First-principles data

When Y2TaNbO8 (C2) is calculated with HSE06@PBE, the computed max. energy gap near EF is 5.686 eV and the computed gap between the highest occupied and lowest unoccupied levels is 5.686 eV.
When neutral N at an interstitial site (N_i) in W2B (I4/mcm) (simulation box of 24 atoms) is calculated with vdW-DF-cx, the mean density of states in a window of roughly ±0.4 eV centred on EF is 0.511 states/eV per atom.
When a (010)-oriented WIrO4 surface (Cmmm) (10.0 Å thick) is calculated with SevenNet-l3i5 (machine-learned potential), the γ_surf is 0.85 J/m2.
When a (100)-cut slab of Ga2O3 (~12 Å thick, outermost Ga replaced by In) is calculated with DFT-PBEsol, the ionisation energy is 6.73 eV.
We ran HSE06@PBE on the (111) surface of vacancy-ordered double perovskite Rb2TeCl6 (Fm-3m) (12.2 Å film) and found that its computed Eg^dir is 3.560 eV.
We ran MS2 on an atomically thin sheet of GeBiSbTe4 (R3m) (number of layers: 1) (remark: doubtful: it includes the strain energy of another functional's geometry) and found that its formation enthalpy is -0.12 eV/atom.
When a neutral Ge monovacancy (V_Ge) (site 8 of 13) in ordered Sn0.0625Ge0.8125Si0.125 (P3m1) (pure-element reservoirs, 64-atom supercell) is calculated with SevenNet-0 (machine-learned potential), the defect formation enthalpy ΔHf is 0.56 eV.
When Se-site As (As_Se) in antifluorite Li2Se (sublattice concentration 1/16) is calculated with DFT-r2SCAN, the net μ_spin per cell is 1 μ_B and the largest atomic spin magnetic moment is 0.312 μ_B.
When an atomically thin sheet of ordered Sn0.5Ge0.5S2 (I4_1/a) (thickness of 2 layers) is calculated with PBE+D3(BJ), the ionisation energy is 5.81 eV.
When an atomically thin sheet of SnPtS4 (C2/m) (thickness of 2 layers) is calculated with DFT-r2SCAN, the direction-averaged hole mass mh (harmonic mean) is 0.450 m₀.
We ran DFT-PBE on a (110)-oriented LaAlGe surface (I4_1md) (7.7 Å thick) and found that its mean density of states in a window of roughly ±0.2 eV centred on EF is 0.524 states/eV per atom.
When In2AlGaP4 (Cm) is calculated with r²SCAN+D4, the atomic volume is 22.7 Å3/atom.
We ran DFT-r2SCAN on Te-site Cl (Cl_Te) in ThGeTe (I4/mmm) (sublattice concentration 1/10) and found that its unit cell dimension a is 4.209 angstrom, its unit cell dimension c is 18.46 angstrom, its doped-site bond distance d_avg, averaged over the 9 nearest neighbours is 3.510 angstrom and its lattice volume change on a per-atom basis is -0.798 %.
When a (010)-oriented Cu2SnS3 surface (Cc) (5.7 Å thick) is calculated with r²SCAN+rVV10, the ionisation energy is 5.05 eV. Experiment gives Cu2SnS3 (Cc) an ionisation energy of 5.18 eV (powder, photoemission yield spectroscopy).
When a (010)-oriented Au2O3 surface (Fdd2) (9.6 Å thick) is calculated with DFT-PBEsol, the conduction band minimum below the vacuum level is 6.34 eV.
We ran PBEsol+D3(BJ) on an atomically thin sheet of 4H-SnS2 (P6_3mc) (thickness of 2 layers) and found that its ionisation energy is 6.62 eV. Experiment gives SnS2 (P-3m1) an ionisation energy of 6.44 eV (single crystal, 300 K, slight surface contamination, possible band bending, XPS).
When a (11-20)-oriented Mg2ZnO3 surface (P-3m1) (9.0 Å thick) is calculated with PBE+U, the computed Eg^dir is 1.656 eV.
When Sb substituting for W in TaWSSe3 (P3m1) (1 in 4) is calculated with rVV10, the energy of substitution is 3.39 eV.
We ran DFT-PBE on ZnSnO3 (C2/m) and found that its min. internuclear distance is 1.939 angstrom.
We ran HSE06@PBE on a (110)-oriented chalcopyrite ZnSiP2 surface (I-42d) (7.6 Å thick) and found that its ionisation energy is 6.04 eV.
We ran DFT-PBE on substitutional Zn (Zn_Cu) in Cu (sublattice concentration 1/27) and found that its energy of substitution is -0.32 eV.
When neutral antisite Ni on the Mn sublattice (Ni_Mn) in Li2MnNiO4 (I-4m2) (simulation box of 32 atoms) is calculated with DFT-PBE, the mean density of states in a window of roughly ±0.4 eV centred on EF is 0.254 states/eV per atom, the spin polarisation near the Fermi level is 15.78 % and the largest atomic spin magnetic moment is 3.247 μ_B.
When a neutral C interstitial in TaGe2 (P3212) (27-atom cell, Ta-rich) is calculated with TPSS (remark: doubtful: it includes the strain energy of another functional's geometry), the defect formation enthalpy ΔHf is 3.59 eV.
When an atomically thin sheet of 1T-TiSe2 (thickness of 5 layers) is calculated with DFT-r2SCAN, the computed band gap is 0.00 eV. In experiments on TiSe2 (single layer, (1x1) normal phase, P-3m1), the band gap is 0.1 eV (monolayer, film, 300 K, ARPES).